DFT results

We ran r²SCAN on CeZnTl (P63/mmc) and found that its d_NN(Zn–Tl) is 2.75 Å and its d_NN(Ce–Zn) is 3.35 Å.

We ran r²SCAN on Pt4Pd3Hf (Immm) and found that its hafnium 5d occupation number per atom is 2.8, its occupied Hf 5d band center relative to the Fermi level is -3.51 eV, its palladium 4d occupation number per atom is 9.2, its occupied Pd 4d band center relative to the Fermi level is -3.19 eV, its platinum 5d occupation number per atom is 9.0 and its occupied Pt 5d band center relative to the Fermi level is -3.11 eV.

We ran r²SCAN on Pt3Mn2Ta (P4/mmm) and found that its average Bader volume per Ta atom is 13.1 Å³, its average Bader volume per Mn atom is 10.5 Å³ and its average Bader volume per Pt atom is 19.1 Å³.

When Ca4N2Se (Cmcm) is calculated with r²SCAN, the energy above the hull (EAH) is 42 meV/atom, the atomisation energy per atom is 4.24 eV/atom and the density is 3.22 g/cm^3.

We ran r²SCAN on GaRh4Sr2As3 (P-4m2) and found that its C_abs/V of a small sphere in water (400–700 nm) is 25 μm²/μm³ and its C_abs/V of a small sphere in water (700–1350 nm) is 5.7 μm²/μm³.

When Nb6Ba11S28 (P1) is calculated with r2SCAN+rVV10, the slope of E_g versus pressure is -40.5 meV/GPa, the calculated derivative of the band gap with respect to ln V is 1.76 eV, the calculated V(∂E_g^dir/∂V) is 1.43 eV and the K is 43.5 GPa.

We ran r²SCAN on AlTi2C (R-3m) (remark: metallic, and in good metals electrons carry most of the heat) and found that its κ_e (Wiedemann–Franz, 300 K) is 51 W/mK, its bulk-to-shear modulus ratio is 1.36, its longitudinal wave velocity is 8.38 km/s, its shear-wave speed c_s is 5.11 km/s, its mean acoustic wave velocity is 5.64 km/s, its Debye temperature is 699 K and its minimum lattice thermal conductivity is 1.8 W/mK. Measurements on AlTi2C (211 MAX phase, P63/mmc) find a transverse speed of sound of 5400 m/s and a Debye temperature of 746 K (calorimetric). Measurements on AlTi2C (P63/mmc) find a longitudinal speed of sound of 8.525 km/s (polycrystal, ultrasonic speeds of sound).

When AlY4Se2S (P2/m) is calculated with r²SCAN, the average Bader volume per Y atom is 16.7 Å³, the average Bader volume per Al atom is 34.0 Å³, the average Bader volume per Se atom is 32.1 Å³ and the average Bader volume per S atom is 28.8 Å³.

We ran r²SCAN on InZr2Mg (I4/mmm) and found that its magnetization M is 0.00 μB/atom.

When the 119Sn Mössbauer parameters of Sn3Pt12Sc (P4/mmm) is calculated with r²SCAN, the average isomer shift relative to CaSnO3 or SnO2 is 1.43 mm/s.

We ran r2SCAN+rVV10 on HfNa2Cl6 (R-3) and found that its energy above the hull (EAH) is 8 meV/atom, its atomisation energy per atom is 4.06 eV/atom, its density is 3.19 g/cm^3 and its heat of formation with spin-orbit effects included is -2.187 eV/atom. When HfNa2Cl6 (phase not stated) is measured, the formation enthalpy is -1857 kJ/mol (298 K).

We ran r2SCAN shifted to the HSE06 gap on TlInC2O6 (C2/c) and found that its direct optical absorption onset E_onset at 1 μm⁻¹ is 5.56 eV, its calculated blueshift of the absorption onset from the bandgap is 0.19 eV, its direct optical absorption onset E_onset at 10 μm⁻¹ is 5.68 eV, its α_dir(589 nm) is 0.00 per μm and its ideal solar cell efficiency for a 0.5 μm thick absorber with direct absorption only is 0.0 %.

We ran r²SCAN on AlAuNi2 (P4/mmm) and found that its cell volume per atom is 12.7 Å^3/atom.

When CdHg2Ti (P4/mmm) is calculated with r²SCAN, the Ti-site V_zz is 0.19 ×10²¹ V/m², the titanium electric field gradient (EFG) asymmetry parameter is 0.00, the abs(C_Q) for Ti is 1.13 MHz, the highest nuclear quadrupole resonance frequency of titanium is 0.243 MHz, the Cd-site V_zz is 7.78 ×10²¹ V/m² and the cadmium electric field gradient (EFG) asymmetry parameter is 0.00.

When Cu2NiLa2 (C2/m) is calculated with r²SCAN, the plasma frequency ω_p is 2.92 eV, the v_F,rms is 3.63 ×10⁵ m/s, the resistivity–mean free path product (ρλ) is 22.1 ×10⁻¹⁶ Ω m², the minimum plasma energy ħω_p is 2.47 eV, the ħω_p (max) is 3.32 eV and the product of bulk resistivity and mean free path (ρ_0λ) along the optimal axis is 17.5 ×10⁻¹⁶ Ω m².

We ran r2SCAN+rVV10 on C6H8N4O4 (Cc) and found that its electron density-of-states effective mass is 9.9 m_e, its effective DOS N_c (T = 300 K) is 7.9e+20 cm⁻³, its spacing of the two lowest CBs is 0.06 eV, its hole effective mass m_h* is 13 m_e, its density-of-states mass m_d* for holes is 11 m_e and its effective valence band density of states (300 K) is 9.5e+20 cm⁻³.

We ran r2SCAN+U on MoIn2NaF8 (C2/m) and found that its spontaneous magnetization is 0.19 T.

When Cu3Y7Te12 (P1) is calculated with r2SCAN+rVV10, the mean Bader charge on yttrium atoms is 1.84 e, the mean Bader charge on copper atoms is 0.20 e and the mean Bader charge on tellurium atoms is -1.12 e.

When Y3GeS2 (P-3m1) is calculated with r²SCAN, the d_NN(Y–S) is 2.79 Å and the d_NN(Y–Ge) is 2.82 Å.

When MoScBa2O6 (I4/mmm) is calculated with HSE06, the calculated energy band gap is 1.13 eV.

When C12H10N2O5Pb (Cc) is calculated with r2SCAN+rVV10, the shear elastic modulus is 7.3 GPa, the E is 19.6 GPa, the Poisson's ratio (μ) is 0.34, the density is 2.45 g/cm^3, the K is 19.7 GPa and the A_U is 2.7.

When GaNi4Sc2Si3 (P-4m2) is calculated with r²SCAN, the mean Bader charge on scandium atoms is 1.65 e, the mean Bader charge on nickel atoms is -0.85 e, the mean Bader charge on gallium atoms is 0.14 e and the mean Bader charge on silicon atoms is -0.01 e.

When Ni2RhCu (I4/mmm) is calculated with r²SCAN, the nearest-neighbour Ni–Ni distance is 2.54 Å and the d_NN(Rh–Cu) is 2.54 Å.

We ran r²SCAN on Ni9VSc2 (P4/mmm) and found that its worst-axis resistivity scaling figure of merit ρ_0 × λ is 25.8 ×10⁻¹⁶ Ω m² and its current spin polarization is -3 %.

We ran r²SCAN on Ga2AgBa3 (Cmmm) and found that its spectral extent of optical hyperbolicity is 0.00 eV and its mean ε2 over 800–2500 nm (interband only, no Drude term) is 33.

When W3P (I-42m) is calculated with r²SCAN, the tungsten 5d occupation number per atom is 5.1, the occupied W 5d band center relative to the Fermi level is -3.41 eV, the phosphorus 3p occupation number per atom is 3.4 and the occupied P 3p band center relative to the Fermi level is -6.41 eV.

We ran r²SCAN on YIrGe2 (Immm) and found that its bulk elastic modulus is 134 GPa.

We ran r²SCAN on Ag6AlSb (P4/mmm) and found that its plasma frequency ω_p is 6.16 eV, its v_F,rms is 10.1 ×10⁵ m/s, its resistivity–mean free path product (ρλ) is 13.9 ×10⁻¹⁶ Ω m², its minimum plasma energy ħω_p is 5.01 eV, its ħω_p (max) is 6.66 eV and its product of bulk resistivity and mean free path (ρ_0λ) along the optimal axis is 12.0 ×10⁻¹⁶ Ω m².

When Pb4RhSb3O13 (R3m) is calculated with r²SCAN, the effective mass of holes in the a–b plane is 1.4 m_e and the hole effective mass along the c axis is 7.5 m_e.

When Ba8Te4Se3S (R-3m) is calculated with r2SCAN+rVV10, the electron band mass is 0.42 m_e.

When Ba2LaSbO6 (C2/m) is calculated with r²SCAN, the energy above the hull (EAH) is 0.0 meV/atom, the atomisation energy per atom is 5.62 eV/atom, the density is 6.49 g/cm^3 and the heat of formation with spin-orbit effects included is -2.859 eV/atom.

When BaSrYNbO6 (P-1) is calculated with r²SCAN, the m_e* at 3° from [110] is 0.62 m_e, the effective mass of electrons at an angle of 2° to the crystallographic c axis is 0.79 m_e and the effective mass of electrons in the [1−10] direction is 3.7 m_e.